compound & space group & method & calculated E$_{g}$ [eV] & measured \\
\hline
Ca3In2O6 & Pmc21 & G0W0 with spin-orbit coupling & 4.4 & - \\
Mg2ZnS3 & Cc & G0W0 with spin-orbit coupling & 4.8 & - \\
Mn$_{7}$F$_{16}$ (manganese fluoride) & P-1 & r2SCAN+U & 0.2 & - \\
orthorhombic Cu$_{2}$ZnSiS$_{4}$ & - & DD-r2SCANH with spin-orbit coupling & 2.9 & band gap = 3.25 eV (orthorhombic, wurtzite-derived) \\
KAsO$_{3}$ & P2$_{1}$2$_{1}$2$_{1}$ & DD-r2SCANH with spin-orbit coupling & 8.0 & - \\
La$_{3}$ScO$_{6}$ (lanthanum scandium oxide) & R-3 & DD-r2SCANH with spin-orbit coupling & 6.5 & - \\
Ba$_{2}$Sb$_{2}$O$_{7}$ & Imma & HSE06 hybrid DFT & 2.9 & - \\
BiS$_{2}$ (bismuth sulfide) & C2/m & DD-r2SCANH with spin-orbit coupling & 1.2 & band gap = 1.1 eV (monoclinic high-pressure phase, powder, UV-Vis-NIR spectroscopy) \\
ordered Hf$_{0.875}$Zr$_{0.125}$O$_{2}$ & P-1 & HSE06 hybrid DFT & 5.6 & - \\
Mg5Ta3N8 & R-3m & DFT (PBEsol) & 0.0 & - \\
Na$_{3}$GdI$_{3}$Br$_{3}$ & R3 & HSE06 hybrid DFT & 4.2 & - \\
AgGaTeS & Cc & G0W0 with spin-orbit coupling & 1.6 & - \\
Cd$_{3}$Ta(H$_{2}$PO$_{3}$)$_{8}$·4H$_{2}$O & P1 & HSE06 hybrid DFT & 1.4 & - \\
Sr3Si2As4 & C2/c & an optimally tuned hybrid with spin-orbit coupling & 1.7 & - \\
InWO$_{4}$ (indium tungsten oxide) & P-3m1 & r2SCAN meta-GGA & 4.1 & - \\
Ni$_{4}$Be$_{3}$Al intermetallic & P4/mmm & r2SCAN+rVV10 & 0.0 & - \\